HSE06 run on Tl2CdGeTe4 in I-42m, #121 finished: calculated direct gap Eg^dir = 0.97 eV
HSE06 run on TlCdBr3 in Pnma, #62 finished: calculated direct gap Eg^dir = 3.73 eV
HSE06 run on CuScTe2 in P3m1, #156 finished: calculated direct gap Eg^dir = 1.49 eV
r2SCANh run on Mg4Se3 in P-43m finished: calculated direct gap Eg^dir = 1.24 eV, calculated density = 2.98 g/cc, energy relative to the most stable decomposition products = 227 meV per atom
HSE06 run on Rb3Cu2Ti2Cl13 in Pmm2, #25 finished: calculated direct gap Eg^dir = 1.18 eV
r2SCAN+U run on Tl2MoBr4 in P4/mmm, #123 finished: calculated direct gap Eg^dir = 3.16 eV
HSE06+D3 run on B8Se6S9 in P63/m, #176 finished: calculated direct gap Eg^dir = 2.60 eV, calculated density = 2.29 g/cc, energy relative to the most stable decomposition products = 66 meV per atom
r2SCANh run on HfAuAl in F-43m, #216 finished: calculated direct gap Eg^dir = 1.38 eV, calculated density = 10.99 g/cc
HSE06 run on ordered In0.5Al0.5P in P-4m2, #115 finished: calculated direct gap Eg^dir = 2.49 eV; vs experimental value: In0.5Al0.5P (zincblende random alloy, F-43m): smallest direct gap 2.6 eV (film, low-temperature optical absorption)
HSE06 run on Li2NiO2 in Immm, #71 finished: calculated direct gap Eg^dir = 4.16 eV
r2SCAN+U run on AgNiF6 in P-1, #2 finished: calculated direct gap Eg^dir = 0.56 eV
r²SCAN run on FeTiN2 in P63/mmc, #194 finished: calculated direct gap Eg^dir = 0.63 eV
HSE06 run on BaAgF4 in Cmc21, #36 finished: calculated direct gap Eg^dir = 2.87 eV
HSEsol run on cesium magnesium tribromide (CsMgBr3) in P63/mmc, #194 finished: calculated direct gap Eg^dir = 5.33 eV, calculated density = 4.09 g/cc, energy relative to the most stable decomposition products = -30 meV per atom
HSE06 run on La2InSe4Cl in Pmc21 finished: calculated direct gap Eg^dir = 1.65 eV
HSE06 run on CoAlO4H2 in R-3m, #166 finished: calculated direct gap Eg^dir = 4.73 eV
r2SCAN+U run on Ca4MgO5 in Cm, #8, ISPIN = 1 finished: calculated direct gap Eg^dir = 4.06 eV
HSE06 run on BiCuS2 in P-3m1, #164 finished: calculated direct gap Eg^dir = 0.42 eV; vs experimental value: BiCuS2 (Pnma): band gap 1.65 eV
HSE06 run on Sr4Ta2O9 in P321 finished: calculated direct gap Eg^dir = 5.72 eV, calculated density = 6.32 g/cc, energy relative to the most stable decomposition products = 21 meV per atom
r²SCAN run on CsLi2Bi in R-3m, #166 finished: calculated direct gap Eg^dir = 0.63 eV
HSE06 run on CsTlO2 in I-42d, #122 finished: calculated direct gap Eg^dir = 1.81 eV
HSE06 run on Hg3SeS2 in C2, #5 finished: calculated direct gap Eg^dir = 1.93 eV
HSE06 run on Cs2ZnSiS4 in Imm2 finished: calculated direct gap Eg^dir = 4.24 eV, calculated density = 3.17 g/cc, energy relative to the most stable decomposition products = 6 meV per atom
HSE06 run on Ca2NCl in R-3m finished: calculated direct gap Eg^dir = 3.50 eV